First-principles data

Crystal  Symmetry  System  Method  Remark  Result  measured
BaLiPt  P4/nmm  -  PET-MAD-S 1.6 (machine-learned potential)  -  volume 24.6 Å³ per atom  -
Rb₂CsNbO₄  Aem2, #39  -  vdW-DF2  doubtful: it includes the strain energy of another functional's geometry  energy relative to the I-42m order 19.85 meV/atom  -
Lu₃PBi₂  P3̄m1, #164  (0001) in-plane biaxial strain of -2.25%  DFT (LDA)  -  density of states within about 0.2 eV of the Fermi level 0.253 states/eV per atom  -
BeCd3S2Te2  R3m  -  DFT-PBEsol  -  lattice constant a 4.187 Å; lattice constant c 41.39 Å; density 5.277 g/cm³; mean distance to the nearest neighbour 2.434 Å  -
Co₄CO  Fdd2, #43  with the lattice vectors of Co₄CN  DFT-PBEsol  -  density of states within about 0.4 eV of the Fermi level 1.194 states/eV per atom; spin polarisation near the Fermi level -9.53 %; largest spin moment on one atom 0.479 μB  -
In2Al3N5  C2/m  -1% biaxial strain in the (001) plane  DFT-PBEsol  -  hole mass (harmonic mean over directions) 0.595 m_e; energy relative to the unstrained cell 2.705 meV/atom; mean in-plane stress, positive in tension -4.208 GPa  -
Hf₄Mo  R3̄m, #166  with the lattice vectors of Ta₄Mo  DFT (LDA)  -  density of states within about 0.2 eV of the Fermi level 0.927 states/eV per atom  -
NbTaSi₃C₅  P3m1, #156  -  SevenNet-l3i5 (machine-learned potential)  -  shear modulus (Hill average) 70.99 GPa; Young's modulus (Hill average) 189.7 GPa; elastic constant C11 313.0 GPa; elastic constant C12 127.7 GPa; elastic constant C13 128.7 GPa; elastic constant C33 339.8 GPa  -
C₃H₅F₅NNb  Pna2₁, #33  -  HSE06+D3(BJ)  -  calculated smallest direct gap 6.364 eV  -
double perovskite LiLa₂RuO₆  -  -  DFT-PBEsol  -  volume 12.0 Å³ per atom  volume = 12.20 Å³/atom (diffraction)
Y₂ScAlN₄  C2/m, #12  -  DFT-PBEsol  -  density 5.258 g/cm³; mean distance to the nearest neighbour 2.241 Å; lattice constant a 10.68 Å; lattice constant b 3.236 Å; lattice constant c 5.662 Å; β of the conventional cell 99.31 °  -
CaBNO5  P3121  -  DFT-PBEsol  -  volume 9.8 Å³ per atom  -
MnAu₆Ag₂  C2/m, #12  -  PBEsol+DMFT  -  largest lasting moment of a d shell in the paramagnet 3.935 μB; largest instantaneous moment of a d shell 4.012 μB  -
InScGe₂O₇  C2, #5  with the lattice vectors of YScGe₂O₇  revTPSS  -  mean electron mass 0.35 electron masses  -
MgY₂  I4/mmm, #139  with the lattice vectors of MgLa₂  DFT-r2SCAN  -  bulk modulus 27 GPa  -
Mo₂Ti₃Hf₂N₇  R3m, #160  -  r²SCAN+rVV10  -  density of states within about 0.4 eV of the Fermi level 0.450 states/eV per atom  -